Compound  Symmetry  Method  Incompressibility [GPa]  experiment
Ga6NP4As  R3, #146  MACE-MPA-0+D3(BJ) (machine-learned potential)  79  -
Ba2LuVO6  Fm-3m, #225  PET-OMAD-S (machine-learned potential)  145  -
Zr2Mo2C3  R-3m  PET-OMat-S (machine-learned potential)  226  -
Ba2Zn2OSe2F2  I4/mmm  HSE06  66  -
Cd3HgSe2Te2  P3m1, #156  PBEsol  46  -
MgHgCd2Te4  Cm, #8  PBEsol  40  -
Zn3Te2Cl2  I213, #199  PBEsol  28  -
Ca3ZnO4  I4/mmm  rigid-ion Morse (force field)  127  -
Sn2Ge2S3Se  Cm, #8  PBEsol  46  -
TaNbMo  Imma, #74  PBEsol  220  TaNbMo (bcc, Im-3m): bulk modulus = 174 GPa (polycrystal, as laser-clad deposit, some gas porosity)
Pb2CdSn2S5  R-3m, #166  PBEsol  64  -
InGa3Al2P6  Pmm2, #25  r2SCAN  85  -
MgMoNi2C  P4/mmm  PBEsol  194  -
strontium carbonate (SrCO3)  R3m, #160  SevenNet-0 (machine-learned potential)  48  SrCO3 (Pnma): bulk modulus = 64 GPa (Brillouin scattering)
MgSn3S2Se2  R3m  MACE-MPA-0 (machine-learned potential)  49  -
Sr2SnO3F2  P4/nmm  PBEsol  87  -
aluminum nitride (AlN)  F-43m, #216  AFQMC  202  AlN (wurtzite, P63mc): bulk modulus = 210 GPa (300 K)
HgTlAs3O6  R3, #146  PBEsol  27  -
InGaAl2P2Sb2  Pm, #6  PBEsol  62  -
Ga7P2As3Sb2  R3m, #160  PBEsol  65  -
AuNi2  I4/mmm  EAM (force field)  132  -
Mg4IrPtIn2  P-6m2  PET-OMat-S (machine-learned potential)  83  -
CsLuSTe  R3m, #160  PBEsol  38  -
MgZrRuAu  P4mm, #99  PET-OMat-S (machine-learned potential)  114  -